We ran r2SCAN+D3(BJ) on the (100) YB surface (space group Cmcm) (8.8 Å thick) and found that its surface energy is 1.9 J/m2.

When the neutral Sc self-interstitial in Sc8C3Se3O (space group R-3m) (30-atom host supercell) is calculated with HSE06, the density of states within about 0.4 eV of the Fermi level is 0.294 states/eV per atom.

We ran HSE06 on a neutral O interstitial in Sc3InGaN5 (space group R3m) (40-atom cell) and found that its calculated widest gap near the Fermi level is 1.735 eV and its calculated gap between filled and empty levels is 1.735 eV.

When Ca2Pb3As3O12Br (space group P6_3/m) is calculated with PBEsol, the formation energy is -1.8 eV/atom.

When O-site B in La2BiO2 (space group I4/mmm) (25% B-doped) is calculated with r²SCAN, the density of states within about 0.4 eV of the Fermi level is 0.304 states/eV per atom.

We ran DD-RSH-CAM on Ba3NiO4 (space group R-3c) and found that its calculated widest gap near the Fermi level is 4.581 eV, its calculated gap between filled and empty levels is 4.581 eV and its largest spin moment on one atom is 1.774 μB.

When a (10-10)-cut slab of MgLaPd2Ge2 (thickness: approx. 8 Å, indexing: ordered cell, substitution: Ag for outermost Pd) is calculated with PBEsol, the mean distance to the nearest neighbour is 2.666 Å, the height between the outermost atoms is 6.560 Å and the distance from a replaced site to the nearest atom of the rest of the film is 2.617 Å.

We ran MACE-MPA-0 (machine-learned potential) on KMnSb (space group P4/nmm) (remark: not the ground state) and found that its volume is 30 Å³/atom. In the lab, it shows a volume of 29.00 Å³/atom (diffraction).

When CdInAsS (space group R3m) is calculated with LDA (remark: doubtful: it includes the strain energy of another functional's geometry), the formation energy is -0.4 eV/atom.

We ran PBEsol+DMFT on the (001) NiPt surface (space group I4_1/amd) (7.6 Å thick) and found that its largest lasting moment of a d shell in the paramagnet is 0.451 μB, its largest instantaneous moment of a d shell is 1.068 μB and its mass enhancement of the quasiparticles is 1.780.

We ran r²SCAN on TaNb2Si6 (space group C222) and found that its bulk modulus is 188 GPa.

When the (100) InMnF3 surface (space group C2/m) (10.8 Å thick) is calculated with HSE06 (remark: not the ground state), the electron affinity is 2.6 eV.

We ran HSE06 on a neutral Rh-site vacancy (4-fold site) in CaRh2Ge2 (space group P4/nmm) (30-atom host supercell) and found that its density of states within about 0.4 eV of the Fermi level is 0.350 states/eV per atom.

When Nb substituting for Cd in CdAs2 (space group I4122) (1 in 8) is calculated with HSE06 (remark: doubtful: the moment doesn't fit the electron count, so bands are partly filled on this k-mesh), the calculated widest gap near the Fermi level is 0.344 eV, the calculated gap between filled and empty levels is 0.000 eV, the net spin moment of the cell is 2 μB and the largest spin moment on one atom is 1.383 μB. Experimentally, undoped CdAs2 (I4122) has a band gap of 1.0 eV (approximate value, crystalline).

We ran PBEsol on Ag2In (space group I41/amd) and found that its volume is 18 Å³/atom.

When the (10-10) RuCoCu surface (space group P-3m1) (4.5 Å thick) is calculated with HSE06 (remark: doubtful: it includes the strain energy of another functional's geometry), the surface energy is 2.2 J/m2.